First-principles data

* K4H3F [I4/mmm]: PBEsol computed min. direct gap 3.528 eV
* Mg2Zr2Ag [I4/mmm]: rev-vdW-DF2 average DOS within approximately ±0.2 eV of the Fermi level 0.628 states/eV per atom
* PtNb [Amm2]: MACE-MPA-0 (machine-learned potential) lowest zone-center optical phonon frequency (negative if imaginary) 76.51 cm^-1
* ordered Sn0.25Ge0.75 [R-3m], [11-20] axis strained uniaxially by +2%: SevenNet-l3i5 (machine-learned potential) lowest zone-center optical phonon frequency (negative if imaginary) 33.86 cm^-1
* SnCl3 [C2/m], pressurized to 6 GPa: LAK (remark: doubtful: the cells may differ in a second way, such as a distortion that only some of them made, so their differences needn't come from the stated change) computed min. direct gap 2.410 eV
* D022 Ni3V: N12 volume 10.8 Å³/atom [observed: volume = 11.31 Å³/atom (diffraction)]
* RhMo2S2Se4 [P3m1]: rVV10 (remark: without LO-TO splitting) highest Γ-point phonon frequency 329 cm^-1
* AlIn3N3As [Pm]: PBEsol average DOS within approximately ±0.2 eV of the Fermi level 0.169 states/eV per atom
* Mo4Ta [I4/m], ε_biax = +3.6% in the (001) plane: r²SCAN lowest zone-center optical phonon frequency (negative if imaginary) 140.1 cm^-1
* TlAg2PBr6 [R-3]: MACE-MPA-0 (machine-learned potential) elastic tensor component C44 3.86 GPa, VRH Poisson's ratio 0.332, longitudinal sound speed in the polycrystalline material 2.030 km/s, polycrystalline transverse sound velocity 1.019 km/s, Debye temperature derived from elastic moduli 105.8 K
* Si3Sb4 [Fd-3m]: PET-MAD-S 1.6 (machine-learned potential) formation energy 0.39 eV per atom
* TiSiO4 [P6_3mc]: PBEsol volume 20.6 Å³/atom
* Al3In3NP5 [P3m1], uniaxially strained by +1.5% along [1-100], zero transverse strain: LDA computed band gap Eg 0.00 eV
* MoLaN3 [P2_1/m]: PET-OMAD-S (machine-learned potential) formation energy -0.83 eV per atom
* AlB2-type HfB2 [P6/mmm], -3% uniaxial strain along [11-20]: HSE06 computed band gap Eg 0.00 eV [observed: unstrained HfB2 (P6/mmm): band gap = 0 eV (a metal, no gap)]
* ordered Ta0.5Nb0.5Au4 [Cmmm]: r²SCAN average DOS within approximately ±0.2 eV of the Fermi level 0.422 states/eV per atom